Calculated properties

| crystal | symmetry | case | lab value | method | remark | result |
|---|---|---|---|---|---|---|
| ScAl3N4 | Amm2 | at 20 GPa | - | PET-MAD-S 1.6 (machine-learned potential) | - | volume 10.4 Å³/atom |
| Pd2In3 | P-3m1 | -2.4% [0001] uniaxial strain | - | MACE-MPA-0 (machine-learned potential) | - | volume 20.4 Å³/atom |
| CaZn3SeTe3 | R3m | -1.6% (0001) biaxial strain | - | MACE-MPA-0 (machine-learned potential) | - | energy relative to the unstrained cell 3.800 meV/atom; mean in-plane stress, positive in tension -1.238 GPa |
| ordered Mg0.25Cd0.75As2 | C222 | - | - | PBEsol | - | hole mass (harmonic mean over directions) 0.187 m_e; shear modulus (Hill average) 18.75 GPa; Young's modulus (Hill average) 49.27 GPa; highest zone-centre vibration of the computed cell 283.2 cm⁻¹; energy of mixing from CdAs2 and MgAs2 in the I4122 structure 0.208 meV/atom; Poisson's ratio (Hill average) 0.314 |
| Tl2HgSiSe4 | I-42m | external pressure of 2 GPa | - | HISS+SOC | - | computed band gap 1.18 eV |
| L21 TiCo2Al | - | +3.6% (001) biaxial strain | unstrained TiCo2Al (Fm-3m): ordered moment 0.35 μB (for Co) | PBEsol | - | density of states within about 0.2 eV of the Fermi level 0.603 states/eV per atom; mean Fermi velocity 2.550 10⁵ m/s; spin polarisation near the Fermi level 26.94 %; largest spin moment on one atom 0.524 μB; energy relative to the unstrained cell 27.88 meV/atom; mean in-plane stress, positive in tension 9.930 GPa |
| Hg3PI3 | Pm | - | - | PBEsol | - | hole mass (harmonic mean over directions) 0.221 m_e; shear modulus (Hill average) 6.26 GPa; Young's modulus (Hill average) 16.75 GPa; Poisson's ratio (Hill average) 0.339; longitudinal speed of sound in a polycrystal 1.933 km/s |
| GaAlP2 | P-4m2 | - | - | r2SCAN | - | lattice constant a 3.865 Å; lattice constant c 10.91 Å; density 3.234 g/cm³; mean distance to the nearest neighbour 2.364 Å; shortest distance from Ga to its first shell of neighbours 2.362 Å; longest distance from Ga to its first shell of neighbours 2.366 Å |
| Pt7Cu | Fm-3m | - | - | HSE06 | - | computed band gap 0.00 eV |
| CdPb3S2Se2 | Pmm2 | on the lattice of MgPb3S2Se2 | - | PET-OMAD-S (machine-learned potential) | without LO-TO splitting | top optical phonon 198 cm-1 |
| Si3GeS4Se4 | P1 | - | - | r2SCAN | - | energy of formation -0.56 eV/atom |
| Ti2MoVN4 | P3m1 | lattice fixed to that of Cr2MoVN4 | - | PBEsol | without LO-TO splitting | top optical phonon 724 cm-1 |
| Hf3ZrN4 | P4/mmm | - | - | mBEEF | - | energy of formation -1.83 eV/atom |
| Ge3SSe2 | C2/m | - | - | PBEsol | - | computed band gap 0.00 eV |
| ordered AlP0.8Sb0.2 | I-4 | - | - | B1WC | - | computed smallest direct gap 2.417 eV |
| CdGa2SiO6 | R3 | - | - | HSE06 | - | energy of formation -1.95 eV/atom |
| Pb5SSe3Te | R3m | - | - | PBEsol | doubtful: the gap is so narrow that the bands may be inverted | mean electron mass 0.11 m_e |
| Mg2BeHg3Te6 | P3m1 | - | - | PBEsol | - | bulk modulus 41 GPa |
| TiNiGe | Pnma | -0.75% biaxial strain in the (001) plane | - | r2SCAN | - | volume 13.6 Å³/atom |
| InGaAlBAsN3 | P1 | - | - | r2SCAN | - | transverse speed of sound in a polycrystal 3.813 km/s; elastic Debye temperature 542.8 K |
| YAgTeSe | Cmm2 | - | - | PBE0 | - | computed band gap 2.08 eV |
| CuIn2SbSe2 | I-4m2 | - | - | r2SCAN | - | density 5.671 g/cm³; mean distance to the nearest neighbour 2.585 Å; lattice constant a 4.353 Å; lattice constant c 17.70 Å; mean distance from the Sb site to its 4 nearest neighbours 2.779 Å |
| InGaAl2Sb4 | P-4m2 | - | - | PET-OMAD-S (machine-learned potential) | - | volume 30.3 Å³/atom |
| Ti6ZnSn | Pm-3 | - | - | HSE06 | - | bulk modulus 122 GPa |